DFT results

According to HSE06, the (110) surface of Cd2SSe [I-42d] (6.3 Å film) has a calculated band gap of 2.5 eV.

According to r2SCAN, the (001) surface of AgCu [P21/m] (12.0 Å film) has a calculated band gap of 0.0 eV.

According to vdW-DF2, Rh<sub>2</sub>Pt<sub>4</sub>In<sub>7</sub>Sn [No. 6] has a calculated band gap of 0.0 eV.

According to HSE06, the (100) face of ordered Cd<sub>0.2</sub>Hg<sub>0.8</sub>Se<sub>0.8</sub>Te<sub>0.2</sub> [No. 119] (film thickness 6.6 Å) has a calculated band gap of 1.2 eV.

Experiment gives bulk Y2O3 (bixbyite, Ia-3) a band gap of 5.5 eV. According to HISS, the (001) face of monoclinic Y<sub>2</sub>O<sub>3</sub> (film thickness 22.5 Å) has a calculated band gap of 2.4 eV.

At the HSE03 level, the (110) surface of Hf3Sb [I-4] (15.7 Å film) shows a calculated band gap of 0.0 eV.

At the HSE06 level, the (101) face of PtAl<sub>4</sub>Ge [No. 123] (film thickness 10.3 Å) shows a calculated band gap of 0.0 eV.

According to HSE06+D3, Hf<sub>4</sub>TeS<sub>3</sub>H<sub>4</sub>Br<sub>4</sub> [No. 160] has a calculated band gap of 2.7 eV.

At the HSE06 level, the (100) face of Ca<sub>2</sub>CrN<sub>3</sub> [No. 2] (film thickness 14.1 Å) shows a calculated band gap of 1.9 eV.

At the PBEsol+U+SOC level, DyNi2Si2 [No. 139] shows a calculated band gap of 0.0 eV.

At the HSE12s level, the (010) face of Pd<sub>3</sub>CuGa<sub>2</sub> [No. 72] (film thickness 19.7 Å) shows a calculated band gap of 0.0 eV.

According to HSEsol+SOC, HfTi<sub>2</sub>O [No. 65] has a calculated band gap of 0.0 eV.

According to optPBE-vdW, the (100) face of VGe<sub>2</sub> [No. 139] (film thickness 9.7 Å) has a calculated band gap of 0.0 eV.

According to MGGAC, the (100) face of Ta<sub>3</sub>Al<sub>2</sub> [No. 127] (film thickness 6.9 Å) has a calculated band gap of 0.0 eV.

According to HSE06, the (001) face of Au<sub>5</sub>Cu<sub>6</sub>Zn [No. 71] (film thickness 17.7 Å) has a calculated band gap of 0.0 eV.

Measurements on HfSe2 (P-3m1) find a band gap of 1.1 eV. According to RS-DDH, HfSe2 [C2/m] has a calculated band gap of 1.0 eV.

At the HISS level, Mo<sub>2</sub>Co<sub>5</sub>Rh [No. 38] shows a calculated band gap of 0.0 eV.

In the lab, LaIr2Ge2 (P4/nmm) shows a band gap of 0 eV (a metal, no gap). According to optB88-vdW, LaIr2Ge2 [P4/nmm] has a calculated band gap of 0.0 eV.

At the HSE06 level, the (10-10) face of Hf<sub>6</sub>GaSb<sub>2</sub> [No. 189] (film thickness 6.5 Å) shows a calculated band gap of 0.0 eV.

At the B1WC level, InGaAl8As8Sb2 [C2] shows a calculated band gap of 1.6 eV.

At the r2SCAN+SOC level, the (110) surface of Sc2SiSe [Cmcm] (7.6 Å film) shows a calculated band gap of 0.0 eV.

According to HISS, a (010)-oriented film of Ti<sub>2</sub>Al (thickness t ≈ 9 Å) has a calculated band gap of 0.0 eV.

According to HSEsol, Pd<sub>2</sub>AuCuSn<sub>4</sub> [No. 164] has a calculated band gap of 0.0 eV.

At the HSE06 level, the (100) face of Y<sub>2</sub>Mo<sub>2</sub>Ge<sub>2</sub>C [No. 12] (film thickness 4.6 Å) shows a calculated band gap of 0.0 eV.